Computed values

According to r2SCAN meta-GGA, an isolated Mg solute atom in Ti5Si4 [Pnma] has a ΔH_sol(Mg on Ti site) of 1.04 eV, a heat of solution of magnesium on the titanium sublattice at the solubility limit of 1.04 eV and a volume change per Mg atom substituting for Ti of 2.7 Å3. According to r2SCAN meta-GGA, ζ-dimanganese nitride has a theoretical density of 6.18 g/cm³, an energy relative to the most stable decomposition products of 38 meV/atom, an E_coh per atom of 4.20 eV atom⁻¹ and a density of states at the Fermi energy of 0.35 per eV per atom. Measurements on Mn2N (phase not stated) find a density of 6.572 g/cm³ (X-ray density). According to r2SCAN meta-GGA, ZrNiGe(201) [Pnma] (no spin) has a vacuum work function of 3.79 eV. According to r²SCAN+rVV10, ScNbRu2(211) [Fm-3m] has a vacuum work function of 3.61 eV. At the r²SCAN+rVV10 level, the (011) surface of Cu2MgIn2S5 [C2221] shows a VBM depth below vacuum of 5.28 eV. At the r²SCAN+rVV10 level, CaLa2Te4 [I-42d] shows a theoretical density of 6.13 g/cm³, an energy relative to the most stable decomposition products of 19 meV/atom and an E_coh per atom of 4.83 eV atom⁻¹. According to r2SCAN meta-GGA, Nd3Ni2Ga3 [Cmcm] (remark: 4f moments left out) has a net magnetic moment μ of 0.00 μ_B/atom. According to G0W0@HSE06, AgCdInSe3 [I-42d] (start: HSE06) has a minimum direct energy gap Eg from HSE06-based G₀W₀ of 1.37 eV and a minimum direct gap minus fundamental gap (G0W0 on HSE06) of 0.00 eV. According to r²SCAN+rVV10, Cd2TeS [P3m1] has a net magnetic moment μ of 0.00 μ_B/atom. According to r²SCAN+U+rVV10, Cr2O(PO4) [C2/c] has an enthalpy of formation of -2.32 eV atom⁻¹. According to HSE06 hybrid DFT, In2GeSiSe6 [P31m] has a computed band gap of 1.53 eV. At the HSE06 hybrid DFT level, ScInS3 [Cmc21] shows a computed Eg^dir of 3.07 eV, a computed E_gap with SO coupling of 2.97 eV, a theoretical density of 3.37 g/cm³ and an energy relative to the most stable decomposition products of 30 meV/atom. According to r2SCAN meta-GGA, CeB2C(01-12) [R-3m] has a vacuum work function of 3.06 eV. At the r2SCAN meta-GGA level, inverse perovskite Eu3PbO shows an enthalpy of formation of -1.69 eV atom⁻¹. According to DFT-LDA, Pt5Te4 [P21/c] has an enthalpy of formation of -0.29 eV atom⁻¹. At the r2SCAN meta-GGA level, RuPt3 [P4/mmm] shows an average volume per atom of 14.8 Å³/atom. According to r²SCAN+rVV10, CuGeON [Pmc21] has an average volume per atom of 12.9 Å³/atom. According to r2SCAN meta-GGA, Heusler LuCu2In [Fm-3m] has an average volume per atom of 17.2 Å³/atom. As measured, it has a volume of 17.24 Å³/atom (diffraction). According to r2SCAN meta-GGA, ThGeN [P21/m] has an average volume per atom of 20.4 Å³/atom. At the r2SCAN meta-GGA level, AuSiP [R3m] shows an incompressibility of 87 GPa. According to r²SCAN with the RPA's correction, a neutral Mn vacancy in MnPt5Sn [P4/mmm] has a formation energy of a neutral Mn vacancy including the random phase approximation correction of 3.40 eV. According to r²SCAN, against HSE06's band edges, O at an interstitial site in orthorhombic calcium fluoride has a depth of the donor charge transition level from the CBM of 8.04 eV, an acceptor CTL w.r.t. VBM of 4.27 eV and a trap depth of the deepest defect level, relative to the nearest band edge of 4.62 eV. At the HSE06 hybrid DFT level, Cd4ZnTe5 [R3m] shows a net magnetic moment μ of 0.00 μ_B/atom. According to r2SCAN meta-GGA, Ta24NbW7 [Fmmm] has an enthalpy of formation of -0.06 eV atom⁻¹. According to HSE06 hybrid DFT, Ba3Mn2O8 (barium manganate(V)) [R-3m] has a maximum local moment m_max of 1.52 μB, a magnetic polarization J of 0.00 T and a magnetic energy difference ΔE = E_other − EFM (lowest-energy other order) of -2 meV per magnetic atom. According to r2SCAN meta-GGA, Hf3ZrO8 [I-42m] has an average volume per atom of 11.1 Å³/atom. According to r2SCAN meta-GGA, Zr4CN(310) [I41md] (remark: on (310), next to Zr) has a DFT-r2SCAN reaction barrier for H2 dissociation from the adsorbed molecular precursor of 0.03 eV and a dissociative chemisorption energy of H2 with fragments on neighbouring sites at the r²SCAN level of -1.23 eV. According to r2SCAN meta-GGA, KLuZnSe3(011) [Cmcm] has a surface formation energy of 0.41 J m-2. According to r²SCAN+rVV10, a neutral Ag vacancy in Ag2SiSeS2 [Imm2] (Ag-rich) has an energy of formation of 0.33 eV. According to r²SCAN+rVV10, Ag2CdZn3Ga2S8 [P1] has a shear modulus of 25 GPa and a Young's modulus E of 66 GPa. At the DD-RSH-CAM with spin-orbit coupling level, Cu6TaNbSe8 [F-43m] shows a computed band gap of 2.69 eV. At the r2SCAN meta-GGA level, the (121) surface of Sr2Sb2O7 [Imma] (remark: may be polar) shows a surface formation energy of 1.59 J m-2.